{"formula": "thulium cadmium sulfide Tm₂CdS₄", "sg": "Fd3̄m, #227", "xc": "r²SCAN", "remark": "4f levels left out", "calculated direct band gap [eV]": 1.61, "observed": "optical gap = 2.4 eV (spinel, approximate, optical absorption)"}
{"formula": "Cs3HgMn2Br9", "sg": "R3m", "xc": "r²SCAN+U+rVV10", "calculated direct band gap [eV]": 1.76}
{"formula": "P₂O₂Cl₈", "sg": "P1̄, #2", "xc": "PBE+D3", "calculated direct band gap [eV]": 3.15}
{"formula": "cubic Rb₂GeF₆", "xc": "HSE", "calculated direct band gap [eV]": 8.76}
{"formula": "IrSeBr", "sg": "P2₁/m, #11", "xc": "HSE", "calculated direct band gap [eV]": 1.91}
{"formula": "sodium cadmium gold oxide NaCdAuO₂", "sg": "C2/m, #12", "xc": "HSE", "calculated direct band gap [eV]": 2.03}
{"formula": "FeCr2TiO6", "sg": "R3", "xc": "r²SCAN", "calculated direct band gap [eV]": 0.66}
{"formula": "strontium zinc nitride SrZn₂N₂", "sg": "P3̄m1, #164", "xc": "HSEsol", "calculated direct band gap [eV]": 1.76, "crystallographic density Dx [g/cm^3]": 6.28, "signed distance to the hull of all other phases (positive above) [meV atom⁻¹]": -28, "observed": "band gap = 1.6 eV (powder)"}
{"formula": "lithium nickel oxide LiNiO₂", "sg": "P2₁/c, #14", "xc": "HSE", "calculated direct band gap [eV]": 2.65, "crystallographic density Dx [g/cm^3]": 4.88, "observed": "LiNiO2 (R-3m): band gap = 0.4 eV (powder), density = 4.8 g/cm³"}
{"formula": "tetragonal antiperovskite Li₂OHCl", "xc": "HSE", "calculated direct band gap [eV]": 7.11}
{"formula": "sodium silver fluoride Na₂AgF₄", "sg": "P2₁/c, #14", "xc": "r²SCAN", "calculated direct band gap [eV]": 1.40}
{"formula": "infinite-layer CuCaO₂", "xc": "HSE", "calculated direct band gap [eV]": 3.07}
{"formula": "Fe3V2O10", "sg": "P-1", "xc": "r²SCAN+U", "calculated direct band gap [eV]": 1.27}
{"formula": "lithium strontium titanium selenide Li₂SrTiSe₄", "sg": "Fddd, #70", "case": "spin polarization neglected", "xc": "GGA-PBE", "calculated direct band gap [eV]": 1.44}
{"formula": "TlY2F7", "sg": "Cmmm", "xc": "r²SCAN0", "calculated direct band gap [eV]": 7.90, "calculated SOC-corrected band gap [eV]": 7.31, "crystallographic density Dx [g/cm^3]": 5.01, "signed distance to the hull of all other phases (positive above) [meV atom⁻¹]": 34}
{"formula": "zinc blende CoO", "xc": "r²SCAN+U", "calculated direct band gap [eV]": 1.59}
{"formula": "copper chloride CuCl₂", "sg": "C2/c, #15", "xc": "r²SCAN+rVV10", "calculated direct band gap [eV]": 0.88}
{"formula": "Tl2SrO2F4", "sg": "Ccce", "xc": "HSE", "calculated direct band gap [eV]": 1.46}
{"formula": "ZnSrOS", "sg": "P6₃mc, #186", "xc": "r²SCANh", "calculated direct band gap [eV]": 3.83, "crystallographic density Dx [g/cm^3]": 4.36, "signed distance to the hull of all other phases (positive above) [meV atom⁻¹]": 5}
{"formula": "potassium uranium oxide K₂U₃O₁₀", "sg": "I4/mmm, #139", "xc": "r²SCAN+U", "calculated direct band gap [eV]": 1.33}
{"formula": "sodium yttrium fluoride NaYF₄", "sg": "I4₁/amd, #141", "xc": "HSE", "calculated direct band gap [eV]": 9.32}
{"formula": "TlSeO₄", "sg": "R32, #155", "xc": "HSE", "calculated direct band gap [eV]": 3.88, "crystallographic density Dx [g/cm^3]": 5.58, "signed distance to the hull of all other phases (positive above) [meV atom⁻¹]": 20}
{"formula": "cesium silver titanium telluride Cs₂Ag₂TiTe₄", "sg": "P4₂/mcm, #132", "case": "spin polarization neglected", "xc": "GGA-PBE", "calculated direct band gap [eV]": 1.20}
{"formula": "Mn₉O₈F₂", "sg": "Amm2, #38", "xc": "r²SCAN+U", "calculated direct band gap [eV]": 1.27}